Compound; Symmetry; Theory; Result; experiment
LiAlW2O8; P2; DFT-r2SCAN; mean atomic volume 10.2 Å3/atom; -
Na11Mn2I4Cl11; I-4m2; r2SCAN+U+rVV10; theoretical density 2.92 g/cm3; -
Pt2ZrAl; Fm-3m; DFT-r2SCAN; mean atomic volume 16.8 Å3/atom; -
TiNi4P2; P42/mnm; DFT-r2SCAN; formation energy per atom -0.72 eV/atom; -
SBr2; I-42d; rev-vdW-DF2; theoretical density 3.58 g/cm3; -
RbLiCl2; Cmcm; r2SCAN0; computed band gap E_g 7.65 eV; -
Mo2ZnN; P63mc; DFT-r2SCAN; "shear modulus of elasticity 94 GPa; elastic modulus (E) 245 GPa"; -
UCm2O5; R-3m; DFT-r2SCAN; mean atomic volume 14.5 Å3/atom; -
SrMgSnS4; I-4; DFT-r2SCAN; mean atomic volume 25.9 Å3/atom; -
He2MoS2; P3m1; r2SCAN+rVV10; "theoretical density 2.79 g/cm3; decomposition energy ΔE_d (compound minus competing phases) 33 meV atom⁻¹; E_coh 2.99 eV/atom"; -
RbIF6; P63mc; DFT-PBE; formation energy per atom -1.92 eV/atom; -
K2SiAs2; Ibam; DFT-r2SCAN; formation energy per atom -0.59 eV/atom; -
brownmillerite Sr2MnAlO5; -; DFT-HSE06; formation energy per atom -2.75 eV/atom; -
Zr5Nb9C4; P4mm; DFT-r2SCAN; "theoretical density 7.59 g/cm3; E_coh 6.93 eV/atom; DOS at the Fermi level 0.76 per eV per atom"; -
Hg3Te2F2; I213; DFT-r2SCAN; magnetic moment per atom 0.00 μB/atom; -
NbOTe; Pmmn; r2SCAN+rVV10; mean atomic volume 20.9 Å3/atom; -
ε-FeO(OH); Pmn21; DFT-PBE; magnetic moment per atom 0.00 μB/atom; -
Cs2SnI6; Fm-3m; r2SCAN+rVV10; formation energy per atom -1.08 eV/atom; -
TlAuSe; C2/m; r2SCAN+rVV10; mean atomic volume 27.6 Å3/atom; -
NaH2P3O6F6; C2/c; evGW0 from r2SCAN; minimum direct band gap (evGW0) 11.10 eV; -
Rb3YF6; I4/m; G0W0@r2SCAN; "lowest direct r2SCAN+G0W0 bandgap 10.35 eV; G₀W₀/r²SCAN gap difference E_g(direct) − E_g(fundamental) 0.14 eV"; -
Ca2LaTl; P4/mmm; DFT-r2SCAN; mean atomic volume 33.1 Å3/atom; -
TlHgSeS; C2; a fit to the RPA's screening (on r2SCAN's bands); screening parameter μ 1.18 Å⁻¹; -
Ta6Ni8Os8Be7; Fm-3m; DFT-r2SCAN; mean atomic volume 12.3 Å3/atom; -
Ba2Lu2O4Te; P-1; DFT-PBE; mean atomic volume 22.5 Å3/atom; -
cubic RbCaF3; -; r2SCAN+rVV10; "theoretical density 3.50 g/cm3; decomposition energy ΔE_d (compound minus competing phases) -7 meV atom⁻¹; E_coh 4.90 eV/atom"; density = 3.429 g/cm³ (cubic perovskite, 298 K, X-ray density)
AgO; I41/a; DFT-r2SCAN; computed smallest direct band-gap energy E_g,dir 0.47 eV; -
B2C13N2; Pc; r2SCAN+rVV10; "computed offset of the lowest direct gap above the band gap E_g in a free-standing single layer 0.00 eV; isolated-layer ionization energy IE (work function if metallic) 4.21 eV; vacuum potential step across an isolated monolayer 0.00 eV; computed E_g(monolayer) − E_g(bulk) 0.03 eV; total magnetic moment per area of an isolated single layer 0 μB per nm²"; -
Na2BeO2; Ibam; DFT-PBE; mean atomic volume 10.6 Å3/atom; Na2BeO2 (P21): volume = 11.89 Å³/atom (diffraction)
LuSi; Pnma; DFT-r2SCAN; "theoretical density 8.51 g/cm3; decomposition energy ΔE_d (compound minus competing phases) -80 meV atom⁻¹; E_coh 5.35 eV/atom; DOS at the Fermi level 0.39 per eV per atom"; LuSi (Cmcm): density = 8.461 g/cm³ (X-ray)
LaNiBN; P4/nmm; DFT-r2SCAN; "theoretical density 7.12 g/cm3; decomposition energy ΔE_d (compound minus competing phases) 4 meV atom⁻¹; E_coh 5.93 eV/atom; DOS at the Fermi level 0.44 per eV per atom"; -
RaThBr6; Cmme; r2SCAN+rVV10; mean atomic volume 33.8 Å3/atom; -